First-principles data

Task: estimate the r²SCAN result for HgTe (F-43m).
Answer: energy of formation -0.2 eV per atom
When HgTe (F-43m) is measured, the formation enthalpy is -33.9 kJ/mol (298 K).

Q: What does SevenNet-0 (machine-learned potential) give for TaMoN2 (Imm2)?
A: The energy of formation is -0.7 eV per atom.

Task: estimate the r²SCAN result for NTaW (P3m1).
Answer: energy of formation -0.4 eV per atom

Q: What does PBE give for CN2NbTa2 (P-6m2)?
A: The energy of formation is -0.9 eV per atom.

Q: What does PBEsol give for CaSn2Sb2 (P-3m1)?
A: The energy of formation is -0.3 eV per atom.

Task: estimate the PET-OMAD-S (machine-learned potential) result for purple plague (Al2Au).
Answer: energy of formation -0.4 eV per atom
As measured, Al2Au (Fm-3m) has a formation enthalpy of -30.2 kcal/mol, or -0.437 eV/atom (298 K).

Q: What does PBEsol give for cubic antiperovskite Ca3OPb?
A: The energy of formation is -1.6 eV per atom.

Task: estimate the PBEsol result for hexagonal B2V.
Answer: energy of formation -0.8 eV per atom
As measured, it has a formation enthalpy of -212 kJ/mol (at 298 K, by solute-solvent drop calorimetry).

Task: estimate the PBEsol result for B6Ta2V (R-3m).
Answer: energy of formation -0.7 eV per atom

Task: estimate the PBEsol result for Ir6NbTa (Fm-3m).
Answer: energy of formation -0.7 eV per atom

Q: What does r²SCAN give for D022 Al3Ti (I4/mmm)?
A: The energy of formation is -0.4 eV per atom.
Measurements on it find a formation enthalpy of -0.3687 eV/atom (γ).

Task: estimate the PBE+SOC result for Ru2Al3 (I4/mmm) (remark: doubtful: it includes the strain energy of another functional's geometry).
Answer: energy of formation -0.7 eV per atom

Task: estimate the PBEsol result for CN2NbZr2 (P3m1).
Answer: energy of formation -1.5 eV per atom

Task: estimate the r²SCAN result for magnesite (CMgO3).
Answer: energy of formation -2.3 eV per atom
Experiment gives CMgO3 (R-3c) a formation enthalpy of -1096 kJ/mol (298 K).

Q: What does MACE-MPA-0 (machine-learned potential) give for AsTa (P-62m)?
A: The energy of formation is 0.1 eV per atom.

Task: estimate the SevenNet-0 (machine-learned potential) result for N4Ti3Zr (P-6m2).
Answer: energy of formation -1.7 eV per atom

Task: estimate the PBEsol+SOC result for rock salt HfN.
Answer: energy of formation -2.0 eV per atom
As measured, it has a formation enthalpy of -88.2 kcal/mol (B1, 298 K).

Q: What does r²SCAN give for LiAlSi (F-43m)?
A: The energy of formation is -0.3 eV per atom.

Q: What does r²SCAN give for Mg2Ni3P (R-3m)?
A: The energy of formation is -0.5 eV per atom.

Q: What does PBEsol give for Nb2HfCN2 (I4/mmm)?
A: The energy of formation is -1.2 eV per atom.

Task: estimate the PBEsol result for CuNb (I4_1/amd).
Answer: energy of formation 0.2 eV per atom

Q: What does AM05 give for Cu3Pd3Sn2 (P-6m2)?
A: The energy of formation is -0.3 eV per atom.

Q: What does PET-OMAD-S (machine-learned potential) give for VZrTi2N2 (Amm2)?
A: The energy of formation is -1.3 eV per atom.

Q: What does r²SCAN give for ZrNi2Si2 (I4/mmm) (remark: doubtful: it includes the strain energy of another functional's geometry)?
A: The energy of formation is -0.8 eV per atom.

Q: What does PBEsol give for Nowotny–Juza AsLiZn?
A: The energy of formation is -0.5 eV per atom.

Task: estimate the r²SCAN result for LiCo2Ge (Fm-3m) (remark: doubtful).
Answer: energy of formation -0.1 eV per atom

Q: What does MACE-MPA-0 (machine-learned potential) give for La3NY (Pm-3m)?
A: The energy of formation is -0.5 eV per atom.

Task: estimate the PBEsol result for C3TaZr2 (P-3m1).
Answer: energy of formation -0.9 eV per atom

Task: estimate the vdW-DF-cx result for HfN3NbTi (I4mm) (remark: doubtful: it includes the strain energy of another functional's geometry).
Answer: energy of formation -1.9 eV per atom

Q: What does PBE give for BeSTe4 (I-4) (remark: doubtful: it includes the strain energy of another functional's geometry)?
A: The energy of formation is 0.1 eV per atom.

Q: What does optB88-vdW give for CNV2 (P-6m2)?
A: The energy of formation is -0.8 eV per atom.

Task: estimate the PET-OMAD-S (machine-learned potential) result for CdMgSSe (R3m).
Answer: energy of formation -0.9 eV per atom